Calculated properties

Calculations on ferroelectric NaNO2 with BEEF-vdW yield a V/N of 14.1 A^3/atom. In the lab, it shows a volume of 13.00 Å³/atom (30 K, diffraction). Calculations on Cs2Ba3(P2O7)2 in P2_12_12_1 with LAK yield a V/N of 17.9 A^3/atom. Experiment gives it a volume of 17.60 Å³/atom (296 K, diffraction). With r2SCAN+rVV10 with independent particles and HSE06's gap, we obtain for In2Te3 in Imm2 (on the r2SCAN+rVV10 structure) (remark: at long wavelengths) a n of 3.01 and a birefringence magnitude of 0.125. Calculations on Heusler Ni2TaAl with AM05 yield a formation energy of -0.47 eV atom⁻¹. With optB88-vdW, we obtain for wurtzite BeO in P6_3mc a cell length a of 2.706 Å and a c lattice constant of 4.398 Å. When it is measured, a = 2.699, c = 4.401 Å (hexagonal). With PBE, we obtain for hexagonal WC in P-6m2 a V/N of 10.5 A^3/atom. Experiment gives it a volume of 10.38 Å³/atom (diffraction). Calculations on rock-salt CrN in Fm-3m with revPBE (remark: the same as without the splitting, since it is a metal in revPBE) yield a NAC-corrected ω_max at Γ of 510 cm⁻¹. Calculations on LiIO3 in P6_3 with r2SCANh yield a static k value of 7.3. As measured, it has a static permittivity of 6.6 (for longitudinal-wave transducer element). Calculations on ScOs2 in P6_3/mmc with MS2 yield a cell length a of 5.165 Å and a c lattice constant of 8.462 Å. As measured, ScOs2 (P63/mmc) has a = 5.179, c = 8.484 Å (hexagonal Laves C14, MgZn2-type, 300 K, powder XRD). Calculations on orthorhombic Sb2Se3 (geometry optimized at the r²SCAN+rVV10 level) with G0W0 from r2SCAN, plus r2SCAN's shift by spin-orbit coupling yield a theoretical lowest direct bandgap of 1.39 eV. Measurements on Sb2Se3 (Pnma) find a smallest direct gap of 1.17 eV (orthorhombic, 298 K). Calculations on LiNO3 in R-3c with r2SCAN+D4 yield a theoretical lowest direct bandgap of 4.04 eV. Calculations on cubic Cu3N with r2SCAN+D4 yield a cell length a of 3.774 Å. When it is measured, a = 3.819 Å (anti-ReO3 type, 300 K). With r²SCAN, we obtain for LiLuF4 in I41/a a cell length a of 5.110 Å and a c lattice constant of 10.509 Å. Experiment gives it a = 5.123, c = 10.52 Å (single crystal). Calculations on KY(TeO3)2 in Pnma with HSE06 yield a cell length a of 13.717 Å and a c lattice constant of 8.868 Å. Experiment gives it a = 13.563, b = 5.991, c = 8.56 Å (298 K, diffraction, on the paper's own axes). Calculations on LaAu in Pnma with PET-OMATPES (a learned potential that was trained on r2SCAN), at its own relaxed structure and not DFT's yield a formation energy of -0.92 eV atom⁻¹. With HSE06, we obtain for ZnB12O14(OH)10 in P2_1/c a theoretical VBM–CBM gap of 7.88 eV.